Computed values

Formula & Symmetry & Case & Functional & Remark & Calculated band gap [eV] & expt. \\
\hline
BaS$_{2}$ & I4/mmm & - & r2SCAN meta-GGA & - & 1.57 & BaS2 (C2/c): band gap 2.72 eV (nanostructure, diffuse reflectance) \\
ordered Sn$_{0.5}$Ge$_{0.5}$O$_{2}$ & Cmmm & -1% (001) biaxial strain & GW (G0W0@PBE) & - & 2.79 & - \\
VSe$_{2}$ & R3m & - & PBE+D3(BJ) & - & 0.00 & - \\
HgKRbO$_{2}$ & I4mm & uniaxial strain ∥ [001]: -1.2% & PBE0@PBE & - & 4.33 & - \\
AlB2-type TaB$_{2}$ & - & - & revTPSS & - & 0.00 & band gap 0 eV (metallic, no gap) \\
BN & Fmm2 & - & DFT-LDA & - & 3.16 & BN (adamantine): band gap 6.5 eV (300 K) \\
AlInZn$_{3}$O$_{6}$ & R3m & - & DFT-LDA & - & 1.35 & - \\
MnPtFe & Imm2 & - & PBE+rVV10L & not the ground state & 0.00 & - \\